First-principles data

* Si₃GeN₄SeO (space group P1), P1 atomic arrangement with 38% mixed pairs: RPBE (remark: doubtful: it includes the strain energy of another functional's geometry) formation energy -0.84 eV per atom
* Zr₃Ge₃N₈ (space group C2), (100) plane strained biaxially by -1%: PBEsol hole mass (harmonic mean over directions) 0.930 m_e, energy relative to the unstrained cell 1.339 meV/atom, mean in-plane stress, positive in tension -1.624 GPa
* Al₂Se₃ (space group R3): LDA electron effective mass 0.17 electron masses
* TaMoC₂ (space group P4/mmm): PBE density 11.54 g/cm³, mean distance to the nearest neighbour 2.212 Å, lattice constant a 3.128 Å, lattice constant c 4.428 Å, mean distance from the Mo site to its 6 nearest neighbours 2.212 Å
* Mo₂S₃Se, ultrathin sheet, isotropic in-plane strain of +1%: GFN1-xTB (tight binding) electron effective mass 0.54 electron masses
* Li₆NBr₃ (space group I4/m), I4/m symmetry prior to optimization: LDA volume 16.2 Å³ per atom; vs measured: Li6NBr3 (Fm-3m): volume 17.59 Å³/atom (diffraction)
* rock-salt SnAs (space group Fm-3m), at 1 GPa: r2SCAN volume 23.4 Å³ per atom
* AlBNSb (space group Cm), -1.5% strain applied along the [010] axis: PBEsol volume 15.5 Å³ per atom
* ZrPtS₂Se₂, ultrathin sheet, lattice fixed to that of ZrSnS₂Se₂: PBEsol (remark: doubtful) electron affinity 5.15 eV
* K₂Hg₃Si₂S₈ (space group C2): PET-OMat-S (machine-learned potential) bulk modulus 17 GPa
* Cd2STe (space group P3m1), +3% biaxial strain in the (0001) plane: PBEsol volume 30.2 Å³ per atom
* CoNi3W8 (space group Pm-3m): SevenNet-l3i5 (machine-learned potential) elastic constant C11 172.2 GPa, elastic constant C12 190.1 GPa, elastic constant C44 29.99 GPa
* PbZnSeTe (space group P3m1), lattice fixed to that of PbCdSeTe: PBE mean distance to the nearest neighbour 2.733 Å, mean distance from the Zn site to its 4 nearest neighbours 2.774 Å
* wurtzite MgO, (112̄0) plane strained biaxially by +2%: LDA electron effective mass 0.34 electron masses
* GaSbSeTe₂, ultrathin sheet: PBEsol density of states within about 0.2 eV of the Fermi level 0.350 states/eV per atom
* Sr₂TiSnO₆ (space group P4/m): PBE volume 13.0 Å³ per atom
* Al₂TeSe (space group R3m): PBE+D3 lowest optical phonon at the zone centre (negative if imaginary) 56.08 cm⁻¹
* BC₂N (space group P222₁), under an applied pressure of 6 GPa: GW (G0W0 from PBE) calculated smallest direct gap 3.558 eV
* Au₈S (space group F4̄3m), under an applied pressure of 6 GPa: LAK density of states within about 0.2 eV of the Fermi level 0.102 states/eV per atom
* Zn3S2Se (space group P3m1): HSE06@PBE calculated band gap 2.50 eV
* Sn₇Ge₃Si₆ (space group Pm), (010) plane strained biaxially by +3%: r²SCAN+SOC calculated band gap 0.00 eV
* VO₂ (space group I4/mmm), spin-unpolarized: HSE06 calculated band gap 0.00 eV; vs measured: VO2 (monoclinic): band gap 0.7 eV (semiconducting phase below 67 C)
* In2Ga6Se5S3 (space group P3m1): r²SCAN+D3(BJ) (remark: doubtful: it includes the strain energy of another functional's geometry) formation energy -0.71 eV per atom
* Sc2Zn2CP2 (space group P-6m2), -1.2% biaxial strain in the (0001) plane: PBE strain normal to the (0001) plane 0.346 %